{"formula": "CdVPd2", "sg": "#123", "xc": "r2SCAN", "atomic volume [Å3/atom]": 15.4}
{"formula": "ScPb2TaO6", "sg": "Amm2", "xc": "r2SCAN", "atomic volume [Å3/atom]": 13.9}
{"formula": "InGa4P2As3", "sg": "R3m", "xc": "PBEsol", "atomic volume [Å3/atom]": 22.7}
{"formula": "Hf2ZrVN4", "sg": "P-6m2", "xc": "TM", "atomic volume [Å3/atom]": 10.9}
{"formula": "Lu3YO6", "sg": "P3m1", "xc": "PBEsol", "atomic volume [Å3/atom]": 12.7}
{"formula": "AlSb", "sg": "#194", "case": "under biaxial strain of -1% in the (0001) plane", "measured": "unstrained AlSb (F-43m): volume 28.86 Å³/atom (diffraction)", "xc": "MACE-MPA-0 (machine-learned potential)", "atomic volume [Å3/atom]": 23.6}
{"formula": "Sc2Co4BCSi2", "sg": "Amm2", "xc": "MACE-MPA-0 (machine-learned potential)", "atomic volume [Å3/atom]": 11.6}
{"formula": "Ca2PtH4", "sg": "#139", "xc": "mBEEF", "atomic volume [Å3/atom]": 12.7}
{"formula": "ZrRuFePb", "sg": "#216", "xc": "PBEsol", "atomic volume [Å3/atom]": 16.2}
{"formula": "SrGe2S3", "sg": "#164", "xc": "HSE06", "atomic volume [Å3/atom]": 22.4}
{"formula": "NbRhGe", "sg": "#216", "xc": "PET-OMAD-S (machine-learned potential)", "atomic volume [Å3/atom]": 17.2}
{"formula": "Ti3Nb3Al2C4", "sg": "#156", "xc": "GAM", "atomic volume [Å3/atom]": 12.7}
{"formula": "BaCu2S2", "sg": "#141", "measured": "BaCu2S2 (Pnma): volume 19.51 Å³/atom (diffraction)", "xc": "PET-OMAD-S (machine-learned potential)", "atomic volume [Å3/atom]": 24.1}
{"formula": "VTaGe4", "sg": "#12", "xc": "HSE12s", "atomic volume [Å3/atom]": 15.1}
{"formula": "ordered Hf0.5Zr0.5Pd2", "sg": "#65", "xc": "r2SCAN", "atomic volume [Å3/atom]": 17.0}
{"formula": "AgFeSb", "sg": "#129", "xc": "PBEsol", "atomic volume [Å3/atom]": 17.7}